Computed values

When Y5GaSn2 (I4/mcm) is calculated with r2SCAN meta-GGA, the V/N is 27.4 Å³/atom. When Ca2Ru3CuGe4 (P-4m2) is calculated with r2SCAN meta-GGA, the V/N is 17.9 Å³/atom. We ran r2SCAN meta-GGA on tetragonal Cs1 Cu4 Se3 (P4/mmm) and found that its V/N is 21.0 Å³/atom. When β-Li₂BeSiO₄ is calculated with r2SCAN meta-GGA, the V/N is 8.8 Å³/atom. Experimentally, it has a volume of 8.88 Å³/atom (diffraction).